Formula; Space group; Case; lab value; Theory; Remark; Result
Hf2TaV3C4; C2; -; -; WC; doubtful: it includes the strain energy of another functional's geometry; formation energy -0.7 eV per atom
AsGeSe; #52; -; -; r2SCAN+D3(BJ); -; longest distance from As to its first shell of neighbours 2.471 Å
Ta2TiB6 (tantalum titanium boride); #191; -; -; rev-vdW-DF2; doubtful: it includes the strain energy of another functional's geometry; formation energy -0.9 eV per atom
LaAuAs (lanthanum gold arsenide); #194; -; -; r2SCAN; -; lowest optical phonon at the zone centre (negative if imaginary) -34.73 cm⁻¹
rocksalt lithium fluoride; -; -0.8% (110) biaxial strain; unstrained LiF (Fm-3m): band gap = 13.6 eV (direct); r2SCAN; -; computed smallest direct gap 10.72 eV
BaCaMo4O8; Amm2; -; -; PBEsol; -; "longitudinal speed of sound in a polycrystal 6.823 km/s; transverse speed of sound in a polycrystal 3.638 km/s; elastic Debye temperature 534.1 K"
BrGa2IS2; #25; -; -; r2SCAN+rVV10; doubtful; mean electron effective mass 0.44 electron masses
CaAg3Ga; I4mm; on the lattice of BaAg3Ga; -; HSE06; -; computed band gap 0.0 eV
La4O4Se3; #38; -2.4% (010) biaxial strain; -; PBEsol; doubtful; energy relative to the unstrained cell 11.58 meV/atom
Co-Ag compound Co7Ag; #225; -; -; EAM (force field); -; lowest optical phonon at the zone centre (negative if imaginary) 95.60 cm⁻¹
AgLi2PSe4; #121; -; -; PBEsol; -; volume 23 Å³ per atom
In-Rh-Cu compound In4RhCu; #97; -; -; AM05; doubtful: it includes the strain energy of another functional's geometry; formation energy -0.2 eV per atom
Cu-In compound Cu2In; #63; +0.5% (001) biaxial strain; -; r2SCAN; -; volume 15 Å³ per atom
Sc-Pd-Ni compound Sc3Pd2Ni; #123; -3% uniaxial deformation along [110]; -; LDA; -; volume 16 Å³ per atom
HgSc2Se2Te2; #5; +3% (001) biaxial strain; -; r2SCAN; -; "lattice constant a 8.938 Å; lattice constant b 12.58 Å; lattice constant c 6.111 Å; density 4.781 g/cm³; mean distance to the nearest neighbour 2.669 Å; shortest distance from Te to its first shell of neighbours 2.803 Å"
NaCaLaBr6 (sodium calcium lanthanum bromide); #143; -; -; r2SCAN; -; "density 4.443 g/cm³; mean distance to the nearest neighbour 3.058 Å; lattice constant a 8.018 Å; lattice constant c 4.573 Å; mean distance from the Ca site to its 9 nearest neighbours 3.144 Å"
LaAgCuZn3; P-6m2; -; -; PET-MAD-S 1.6 (machine-learned potential); -; "shear modulus (Hill average) 37.12 GPa; Young's modulus (Hill average) 97.26 GPa; elastic constant C11 127.3 GPa; elastic constant C12 59.70 GPa; elastic constant C13 64.73 GPa; elastic constant C33 136.2 GPa"
Ni-Ti compound NiTi; #11; -2% uniaxial deformation along [100]; -; r2SCAN; -; lowest optical phonon at the zone centre (negative if imaginary) 156.2 cm⁻¹
aluminium arsenate; #65; -; -; PBEsol; without LO-TO splitting; highest zone-center phonon frequency 826 cm⁻¹
strontium hexafluoroplumbate; #148; applied [1-100]–[11-20] shear of +4.5%; -; PBEsol; -; "energy relative to the unstrained cell 1.417 meV/atom; shear stress 0.473 GPa"
Cs3Ag3Sb2 (cesium silver antimonide); #166; -; -; PBEsol; -; formation energy -0.3 eV per atom
Hf-Zr-Pb compound HfZrPb; #129; -; -; r2SCAN+SOC; doubtful: it includes the strain energy of another functional's geometry; formation energy -0.2 eV per atom
In5GaSb6 (indium gallium antimonide); #115; -; -; B3PW91; doubtful: the run may have ended in a false, metastable or unconverged electronic or spin state; computed band gap 0.2 eV
Zr-Mo-Au compound Zr2MoAu; #225; +1% (001) biaxial strain; -; HSE06; -; "density of states within about 0.2 eV of the Fermi level 0.732 states/eV per atom; mean Fermi velocity 4.076 10⁵ m/s; energy relative to the unstrained cell 2.236 meV/atom; mean in-plane stress, positive in tension 1.973 GPa"
Sr-Ca-Pt-Ga compound SrCaPt2Ga4; #38; -; -; PBEsol; without LO-TO splitting; highest zone-center phonon frequency 206 cm⁻¹
HfO2; P42/nmc; -2.4% biaxial strain in the (100) plane; unstrained HfO2 (P21/c): highest zone-centre phonon = 773 cm⁻¹ (Raman scattering); r2SCAN; without LO-TO splitting; highest zone-center phonon frequency 699 cm⁻¹
MgHg2S3 (magnesium mercury sulfide); #36; -; -; PBEsol; -; bulk modulus 59 GPa
Sc5Al2N7; R-3m; +0.5% biaxial strain in the (0001) plane; -; r2SCAN; -; volume 11 Å³ per atom
ZrPd5As (zirconium palladium arsenide); #123; -; -; HSE06; doubtful: it includes the strain energy of another functional's geometry; formation energy -0.8 eV per atom
Ti-Rh-Pd-Cu compound TiRhPdCu; #47; lattice parameters set to ZrRhPdCu values; -; r2SCAN; -; "density of states within about 0.2 eV of the Fermi level 0.316 states/eV per atom; mean Fermi velocity 2.985 10⁵ m/s; Drude plasma energy (mean over directions) 2.552 eV; resistivity times mean free path, ρλ (mean over directions) 35.00 10⁻¹⁶ Ω m²"
GaIn5P4Sb2; #21; ε = +1% along [010], all other strain components zero; -; MACE-MPA-0 (machine-learned potential); without LO-TO splitting; highest zone-center phonon frequency 302 cm⁻¹
Nb2FeMn; Fm-3m; -; -; HSE06; "doubtful; without LO-TO splitting"; highest zone-center phonon frequency 220 cm⁻¹